Simulation summary

With SevenNet-l3i5 (machine-learned potential), we obtain for Ru3Rh2NiAl6 (Immm) (+3% shear strain between [001] and [100]) an E_strain of 2.350 meV per atom and a σ_shear of 1.879 GPa.
With PBEsol, we obtain for a 2D form of Sn3MgO4 (biaxial in-plane strain ε = -0.75%) an average nearest-neighbor distance ⟨dNN⟩ of 2.084 angstrom, a thickness t measured between outermost atomic centres of 2.389 angstrom and a largest Sn–ligand distance in the first coordination shell of 2.236 angstrom.
With SevenNet-0 (machine-learned potential), we obtain for ordered Ca0.5Sr0.5GeO3 (P4/mmm, tetragonal) an E_form of -2.2 eV/atom.
With PBE+D3(BJ), we obtain for AgLiO (P4/mmm, tetragonal) (pressurized to 2.5 GPa) (remark: doubtful) a density of states within about 0.2 eV of the Fermi energy of 0.087 states/eV per atom.
Calculations on CsCl-type PtZr with PBEsol yield a V/N of 18 Å^3/atom. As measured, PtZr (Pm-3m) has a volume of 18.13 Å³/atom (diffraction).
Calculations on ordered Si2.5Ge0.5P4 (Pm, monoclinic) with PET-OMat-S (machine-learned potential) yield a V/N of 21 Å^3/atom.
Calculations on cadmium orthosilicate (Cd2SiO4) (I4/mmm, tetragonal) with HSE06@PBE yield a computed minimum direct energy gap of 3.242 eV.
With PET-OMAD-S (machine-learned potential), we obtain for InAl2P2As (Imm2, orthorhombic) a Voigt–Reuss–Hill shear modulus of 34.00 GPa and a Young's modulus (Voigt–Reuss–Hill average) of 88.11 GPa.
With PBE, we obtain for Cd3SeTe2 (I-4m2, tetragonal) (ε = -3.6% along [100], all other strain components zero) an effective mass of electrons of 0.05 m_e.
With HSE06@PBE, we obtain for antimony triiodide (SbI3) (P63, hexagonal) a computed minimum direct energy gap of 2.564 eV. As measured, SbI3 (R-3) has a band gap of 2.3 eV.
Calculations on GeSi5C5Sn (Pm, monoclinic) (ε_biax = -2% in the (001) plane) with PET-MAD-S 1.6 (machine-learned potential) yield a V/N of 12 Å^3/atom.
Calculations on AuCo3Sn4 (C2/m) with PBEsol yield a V/N of 18 Å^3/atom.
With r²SCAN, we obtain for a 2D form of Bi3SbTe6 (biaxial in-plane strain ε = +3%) an electron affinity of 4.7 eV.
Calculations on NaCl-type strontium selenide (ε = +2.4% along [001], all other strain components zero) with PBEsol yield an average nearest-neighbor distance ⟨dNN⟩ of 3.098 angstrom, a minimum first-shell coordination distance d_min of Sr of 3.098 angstrom and a largest Sr–ligand distance in the first coordination shell of 3.172 angstrom.
With optB88-vdW, we obtain for B6N5P (R32, rhombohedral) (pressurized to 4 GPa) an effective mass of electrons of 0.69 m_e.
Calculations on T′-phase praseodymium cuprate (pressurized to 2.5 GPa) with PET-OMat-S (machine-learned potential) yield a V/N of 14 Å^3/atom. In experiments on Pr2CuO4 (I4/mmm) at ambient pressure, the volume is 13.69 Å³/atom (diffraction).
With PBEsol, we obtain for Ga3AlP4 (Amm2) (+0.75% biaxial strain in the (001) plane) an E_strain of 0.868 meV per atom and a half-trace of the in-plane stress tensor (compression negative) of 0.997 GPa.
With PET-OMat-S (machine-learned potential), we obtain for L10 PdFe (P4/mmm, tetragonal) a bulk modulus of 141 GPa.
With PBE+D3(BJ), we obtain for Bi2Sb2Se3Te3 (R3m) (+1% biaxial strain in the (0001) plane) a V/N of 30 Å^3/atom.
Calculations on ordered LiAl0.5In0.5Te2 (I-4, tetragonal) with r²SCAN yield an effective mass of electrons of 0.53 m_e.
Calculations on In3Te4 (R-3m) (+2.4% biaxial strain in the (0001) plane, other dimensions held) with LDA yield a computed E_gap of 0.0 eV.
Calculations on BaAg2ZrTe4 (Cmm2, orthorhombic) (ε = +1% along [010], all other strain components zero) with B3LYP yield a computed E_gap of 2.4 eV.
Calculations on ordered CuGaS1.5Se0.5 (C2, monoclinic) with GW (G₀W₀@PBE) yield a computed E_gap of 1.1 eV. Experimentally, CuGaS1.5Se0.5 (alloy, I-42d) has an optical gap of 2.14 eV (absorption).
With PW91, we obtain for ordered W0.5Mo0.5 (Cmmm, orthorhombic) (ε_biax = -2% in the (010) plane) a density of states within about 0.2 eV of the Fermi energy of 0.539 states/eV per atom and a ⟨vF⟩ of 7.543 10⁵ m/s.